Simulation summary

Calculations on the (11-20) face of Ag4CuIn3 intermetallic [P3m1] (6.1-Å-thick slab) with r2SCAN yield a work function of 4.26 eV.
Calculations on the (101) face of SrGa6 intermetallic [P4/nbm] (7.2-Å-thick slab) with HISS (remark: doubtful: it includes the strain energy of another functional's geometry) yield a surface energy of 0.89 J/m².
Calculations on Ru incorporated on the Pb sublattice in pyrite-type O2Pb [Pa-3] (1 of 8 replaced) with r2SCAN yield a lattice constant a of 5.325 Å, a mean distance from the doped site to its 6 nearest neighbours of 1.989 Å and a change in volume per atom of -2.323 %.
With MS-PBEl, we obtain for a neutral missing Ti atom (site 2 of 2) in hafnium titanium vanadium silicide (HfTi2VSi8) [P1] (36-site supercell) a density of states within about 0.4 eV of the Fermi level of 0.311 states/eV per atom.
Calculations on La2Ni2GeSi [P4mm] with r2SCAN-L yield a density of states within about 0.4 eV of the Fermi level of 0.819 states/eV per atom.
With vdW-DF-C09, we obtain for Hf incorporated on the Ti sublattice in TiMnGa4 intermetallic [P4/mmm] (1 of 4 replaced) (remark: doubtful: it includes the strain energy of another functional's geometry) a substitution energy of 0.63 eV.
With WC, we obtain for the (11-20) face of potassium barium antimonide (KBaSb) [P6_3/mmc] (6.0-Å-thick slab) an electron affinity of 2.25 eV.
Calculations on Mn2Al3Ga3 [C222] with PBEsol (remark: doubtful: two programs disagree under PBEsol) yield a bulk modulus of 116 GPa.
With BEEF-vdW, we obtain for the (100) face of cesium gold hydride (CsAuH3) [I4/mmm] (12.5-Å-thick slab) an electron affinity of 2.27 eV.
With PBEsol, we obtain for SrAu2Cu intermetallic [R-3m] a volume of 22.1 Å³ per atom.
With PBEsol, we obtain for Rb2TlBr3 [Immm] (remark: without LO-TO splitting) a top optical phonon of 102 cm⁻¹.
Calculations on a (110) surface slab of Y2ZnIn intermetallic (thickness ≈ 8 Å, Al substituted for the outermost In) with HSE06 yield a work function of 3.70 eV.
Calculations on the (100) face of titanium silicide (Ti8Si) [I4/mmm] (12.9-Å-thick slab) with PBEsol yield a surface energy of 2.15 J/m².
Calculations on Ag2In2SSeTe2 [C2] with PBEsol yield a bulk modulus of 47 GPa.
Calculations on Sr2Bi3 intermetallic [Pnna] with LDA yield a density of states within about 0.4 eV of the Fermi level of 0.359 states/eV per atom.
With optB88-vdW, we obtain for Y incorporated on the Sn sublattice in copper zinc tin sulfide (Cu2ZnSnS4) [I-42m] (1 of 4 replaced) (remark: doubtful: it includes the strain energy of another functional's geometry) a substitution energy of -3.39 eV.
With r2SCAN+rVV10, we obtain for calcium manganese bromide (Ca2MnBr6) [C2/m] a lattice constant a of 14.42 Å, a lattice constant b of 4.080 Å, a lattice constant c of 9.496 Å, a density of 3.739 g/cm³, a mean distance to the nearest neighbour of 2.778 Å and a β of the conventional cell of 102.3 °.
With r2SCAN, we obtain for BiLuO8SbY [C2] an energy of formation of -2.38 eV per atom.
With HSE06, we obtain for S incorporated on the P sublattice (site 2 of 4) in Al4As3Ga3P4 [R3m] (1 of 12 replaced) a computed widest gap near the Fermi level of 1.451 eV and a computed gap between filled and empty levels of 0.000 eV.
With PBEsol+D3(BJ), we obtain for sodium silver indium telluride (NaAgIn2Te4) [I-42m] (remark: doubtful: the gap is so narrow that the bands may be inverted) a hole mass (harmonic mean over directions) of 0.153 m_e.
With TASK, we obtain for scandium thallium sulfide (ScTl5S4) [C2/m] a hole mass (harmonic mean over directions) of 0.492 m_e.
With r2SCAN+rVV10, we obtain for Zr3RhGa5 intermetallic [P31m] a density of states within about 0.4 eV of the Fermi level of 0.380 states/eV per atom.
Calculations on the (001) face of lanthanum vanadium oxide (LaVO4) [I4_1/a] (14.8-Å-thick slab) with HSE06 yield a mean distance to the nearest neighbour of 1.829 Å, a distance between the film's outermost nuclei of 13.67 Å and a shortest distance between two atoms of 1.671 Å.
Calculations on a sheet of HfZrS2Te2 [P2/m] (1 layer) with r2SCAN+D3(BJ) yield a mean distance to the nearest neighbour of 2.657 Å, a height between the outermost atoms of 3.760 Å, a lattice constant a of 3.799 Å and a lattice constant b of 6.576 Å.
Calculations on RhNiCuGa intermetallic [F-43m] with PBEsol+DMFT yield a computed band gap of 0.00 eV.
Calculations on a neutral missing Pt atom in rubidium potassium platinum telluride (RbKPtTe2) [Imm2] (40-atom host supercell, chemical potentials taken from the elemental phases) with PBEsol yield a defect formation energy of 2.02 eV.
With r2SCAN, we obtain for Nb incorporated on the Ta sublattice (site 2 of 2) in tantalum titanium vanadium carbide (Ta3Ti2VC6) [P-1] (1 of 6 replaced) a density of states within about 0.4 eV of the Fermi level of 0.341 states/eV per atom.
With M06-SX, we obtain for Te incorporated on the Hf sublattice in cubic Hf3N4 (1 of 24 replaced) a computed widest gap near the Fermi level of 2.180 eV and a computed gap between filled and empty levels of 2.180 eV. When undoped Hf3N4 (I-43d) is measured, the band gap is 2.05 eV (soft X-ray absorption and emission spectroscopy).
Calculations on Gd3Au3Bi4 intermetallic [I-43d] with PBEsol yield a computed widest gap near the Fermi level of 0.319 eV and a computed gap between filled and empty levels of 0.319 eV.
With LDA, we obtain for a neutral Br vacancy in Li2PdBr6 [P-31m] (27-atom cell) a net spin moment of the cell of 1 μB and a largest spin moment on one atom of 0.389 μB.
With r2SCAN+rVV10, we obtain for palladium nickel antimonide (Pd2NiSb6) [P-31m] a density of states within about 0.2 eV of the Fermi level of 0.363 states/eV per atom.
With r2SCAN, we obtain for V2Pd [P4/nmm] a bulk modulus of 192 GPa.